crystal, space group, case, method, remark, result, measured
TaNi2Pd, No. 59, -, PBEsol, -, E_f -0.37 eV per atom, -
UCuAs2, No. 129, (001) in-plane biaxial strain of +1%, PBEsol, -, a-axis lattice constant 3.945 Å; length of lattice vector c 9.206 Å; D_calc 10.47 g/cm^3; ⟨d_NN⟩ 2.682 Å; distance from arsenic to the closest atom in its first coordination shell 2.508 Å; first-shell As bond distance (max.) 2.943 Å, "unstrained UCuAs2 (tetragonal, P4/nmm): density 10.04 g/cm³"
TiGeO4, I41/amd, on the lattice of ZrGeO4, PET-OMat-S+D3(BJ) (machine-learned potential), -, bulk modulus B 108 GPa, -
AgHg2InSe2S2, Cm, -, PET-OMat-S (machine-learned potential), -, v_t (polycrystal) 1.553 km/s; θ_D^el 171.4 K, -
lanthanum iron oxide, No. 127, -, PBEsol+U, -, mean atomic volume 12.1 Å³ per atom, LaFeO3 (Pnma): volume 12.11 Å³/atom (diffraction)
Hf4Pt3Ag, No. 6, -, PBEsol, -, lowest q = 0 optical phonon frequency ν_opt (minus sign if imaginary) 59.22 cm^-1, -
Cr2Fe, No. 63, -, PBEsol, -, D_calc 8.046 g/cm^3; ⟨d_NN⟩ 2.392 Å; a-axis lattice constant 3.965 Å; b lattice parameter 11.67 Å; length of lattice vector c 2.851 Å; min. NN distance for Fe 2.417 Å, -
C8H6F3NO, No. 2, under 3 GPa pressure, PET-OMat-S+D3(BJ) (machine-learned potential), -, mean atomic volume 8.5 Å³ per atom, "C8H6F3NO (P-1) at ambient pressure: volume 10.30 Å³/atom (150 K, diffraction)"
Rb2InH5, No. 123, -, PBEsol, -, lowest q = 0 optical phonon frequency ν_opt (minus sign if imaginary) 53.31 cm^-1; direction-averaged optical dielectric constant 3.589; mean long-wavelength refractive index 1.894, -
PuAs, Fm-3m, -, PBEsol+SOC, -, net magnetic moment μ 2.26 μB per atom, "saturation moment per atom 0.175 μB (NaCl type, extrapolated to 0 K)"
UNi2Si2, No. 139, -, r2SCAN, doubtful, R(589 nm) 47.72 %; RI at 589 nm 2.768; k (589 nm) 2.642; RI at 193 nm 2.353; k (193 nm) 2.007, -
In2BiTe, No. 123, -, PET-OMat-S (machine-learned potential), -, bulk modulus B 33 GPa, -
ZnGa2S2TeSe, P1, +0.8% uniaxial strain along [001], PET-MAD-S 1.6 (machine-learned potential), -, mean atomic volume 24.3 Å³ per atom, -
CsAsCl6, No. 216, -, PET-OMat-S (machine-learned potential), -, polycrystalline longitudinal elastic wave velocity v_l 1.645 km/s; v_t (polycrystal) 0.768 km/s; θ_D^el 77.32 K, -
Ag8In3Bi, No. 160, -, r2SCAN+SOC, "doubtful: the k-mesh, or the interpolation on it, may be too coarse", electronic density of states near the Fermi level (within about 0.4 eV) 0.291 states/eV per atom, -
CF2OS, No. 14, (010) in-plane biaxial strain of -2.25%, rVV10, doubtful, direction-averaged hole mass m_h (harmonic mean) 2.860 m_e, -
KSmO2, No. 166, -, PBEsol, -, E_f -2.57 eV per atom, -
CrAl4, No. 87, -, PET-OMat-S (machine-learned potential), -, Hill shear modulus 48.36 GPa; VRH-averaged elastic modulus E 124.8 GPa; single-crystal elastic constant C11 173.9 GPa; single-crystal elastic constant C12 64.37 GPa; single-crystal elastic constant C13 85.95 GPa; single-crystal elastic constant C33 100.9 GPa, -
Sc6SnGeSe4, No. 12, in the unit cell of Sc6SnGeS4, r2SCAN, -, electronic density of states near the Fermi level (within about 0.4 eV) 0.424 states/eV per atom, -
Cu4Ag2PdIn3Sn2, No. 6, +1% uniaxial deformation along [001], r2SCAN, -, mean atomic volume 19.5 Å³ per atom, -
LaIrPd, No. 74, -, rMS-RPBEl, -, electronic density of states near the Fermi level (within about 0.2 eV) 0.662 states/eV per atom, -
FeCo4Ni8, No. 12, under 8 GPa pressure, HSE12, -, net magnetic moment μ 1.31 μB per atom, -
CdZnSSe, No. 186, -, LDA, -, calculated min. direct gap 0.843 eV, "Cd0.5Zn0.5S0.5Se0.5 (wurtzite, P63mc): band gap 2.45 eV (film, 300 K, optical transmission)"
SnPtS4, No. 10, -, r2SCAN+rVV10, -, E_f -0.58 eV per atom, -
Sn2Te3, R-3m, -1.5% biaxial strain in the (0001) plane, r2SCAN+rVV10, doubtful: it relaxed to a cell whose proportions differ from the given one's by over 8%, mean atomic volume 32.2 Å³ per atom, -
Cd3SnO, No. 221, -, r2SCAN, -, E_f -0.20 eV per atom, -
SrCaAu2Ga2, No. 164, -, PET-OMAD-S (machine-learned potential), -, Hill shear modulus 25.95 GPa; VRH-averaged elastic modulus E 67.62 GPa; single-crystal elastic constant C11 118.4 GPa; single-crystal elastic constant C12 50.24 GPa; single-crystal elastic constant C13 40.50 GPa; single-crystal elastic constant C33 57.15 GPa, -
Ta6MoW4Fe, Imm2, -, PBEsol, -, E_f -0.11 eV per atom, -
Ni2NbGe2, No. 139, -, r2SCAN, -, D_calc 8.511 g/cm^3; ⟨d_NN⟩ 2.405 Å; a-axis lattice constant 3.669 Å; length of lattice vector c 10.30 Å; mean bond length between the Ni site and its 4 nearest neighbours 2.291 Å, -
Mn2CoNi9, No. 123, -, PBEsol, -, electronic density of states near the Fermi level (within about 0.4 eV) 1.146 states/eV per atom; spin polarisation near the Fermi level -28.27 %; largest local magnetic moment (spin contribution) 3.210 μ_B, -
Ba3SiO, Pm-3m, on the lattice of Sr3SiO, LDA, -, electronic density of states near the Fermi level (within about 0.2 eV) 0.293 states/eV per atom, -
CsVSe2, No. 15, FM, LDA, doubtful: it includes the strain energy of another functional's geometry, E_f -0.97 eV per atom, -